{"compound": "NiRuF6", "space_group": "P312, no. 149", "system": "-2% strain applied along the [1-100] axis", "method": "PBEsol", "V/N [Å3/atom]": 11.3}
{"compound": "C13H11Br2N2Sb", "space_group": "Cm, no. 8", "system": "-1% biaxial strain parallel to (001)", "experiment": "unstrained C13H11Br2N2Sb (Cm): volume 12.23 Å³/atom (120 K, diffraction)", "method": "PBEsol", "V/N [Å3/atom]": 13.1}
{"compound": "Zn2Hf2GeO8", "space_group": "C2/m, no. 12", "method": "r2SCAN", "V/N [Å3/atom]": 11.9}
{"compound": "La3Pt3InGaSn", "space_group": "Pm, no. 6", "system": "-3% biaxial strain parallel to (100)", "method": "PBEsol", "V/N [Å3/atom]": 21.8}
{"compound": "V3WSi2C6", "space_group": "P3m1, no. 156", "system": "ordered P3m1 structure with 0% unlike-atom pairs", "method": "PBEsol", "V/N [Å3/atom]": 11.2}
{"compound": "Mg2CdHg2Te5", "space_group": "C2221, no. 20", "method": "HSE06", "V/N [Å3/atom]": 34.7}
{"compound": "CaCo2AsP", "space_group": "I4mm", "method": "PBEsol", "V/N [Å3/atom]": 14.7}
{"compound": "C15H7Cl2N4O2", "space_group": "P21/c, no. 14", "system": "under an applied pressure of 1 GPa", "experiment": "C15H7Cl2N4O2 (P21/c) at ambient pressure: volume 11.85 Å³/atom (293 K, diffraction)", "method": "rVV10", "V/N [Å3/atom]": 10.8}
{"compound": "Ba2Hg2AsSbF2", "space_group": "P4mm", "method": "PBEsol", "V/N [Å3/atom]": 23.7}
{"compound": "bcc wolfram", "system": "-0.75% strain applied along the [111] axis", "experiment": "unstrained W (Im-3m): volume 15.85 Å³/atom (diffraction)", "method": "PET-OMat-S (machine-learned potential)", "V/N [Å3/atom]": 16.1}
{"compound": "Cr4RuIr4", "space_group": "Imm2", "method": "HSE06", "V/N [Å3/atom]": 12.9}
{"compound": "antimony selenide iodide (SbSeI)", "space_group": "Pnma, no. 62", "system": "+1.5% biaxial strain parallel to (001)", "experiment": "unstrained SbSeI (Pnma): volume 31.15 Å³/atom (diffraction)", "method": "PET-MAD-S 1.6+D3(BJ) (machine-learned potential)", "V/N [Å3/atom]": 32.4}